DFT results

We ran PBEsol on orthorhombic Co3NiCu2Sn2 (Fmmm, orthorhombic) and found that its bulk modulus is 180 GPa. When TiMoSi3C5 (P3m1) (+2% biaxial strain in the (0001) plane) is calculated with r2SCAN, the cell volume per atom is 11.7 Å³/atom. We ran r2SCAN on Cd5Se4Te (R-3m) and found that its E_f is -0.60 eV/atom. We ran HSE12 on monoclinic In3Ga3Sb2As2P2 (Cm, monoclinic) and found that its calculated energy band gap is 0.87 eV. As measured, unstrained Cu2CdSnS4 (tetragonal, I-42m) has a band gap of 1.4 eV. We ran HSE06 on stannite Cu2CdSnS4 (I-42m, tetragonal) (+2.4% uniaxial deformation along [001], cell otherwise fixed) and found that its calculated energy band gap is 1.17 eV. We ran PBEsol on InAl3N3P (Pm) (-2.25% biaxial strain in the (001) plane) and found that its energy relative to the unstrained structure is 12.49 meV per atom and its average in-plane normal stress (+ tensile, − compressive) is -6.462 GPa. We ran r2SCAN on tetragonal In2SnS (I-42d, tetragonal) (+2.25% strain applied along the [110] axis) and found that its cell volume per atom is 31.3 Å³/atom. Measurements on CuCrO2 (R-3m) find an ordered moment of 2.8 μB (for Cr, give or take 0.2, the largest moment of an elliptical helix, at 5 K, by neutron diffraction, on a single crystal). We ran LDA on CuCrO2 (Cmcm) (+3% uniaxial strain along [100]) and found that its maximum atom-resolved spin moment is 2.872 μB. We ran WC on orthorhombic InGaS2 (Pmn2_1, orthorhombic) (remark: doubtful: it includes the strain energy of another functional's geometry) and found that its E_f is -0.56 eV/atom. We ran WC on BaAg2As2 (I4/mmm) and found that its E_f is -0.56 eV/atom. We ran r2SCAN+SOC on monoclinic Y4PAsBiSb (P2/m, monoclinic) (remark: doubtful: it includes the strain energy of another functional's geometry) and found that its E_f is -1.54 eV/atom. When tetragonal RhPt2Zn (I-4m2, tetragonal) is calculated with HSE03, the density of states within about 0.2 eV of the Fermi energy is 1.042 states/eV per atom and the mean Fermi speed is 2.521 10⁵ m/s.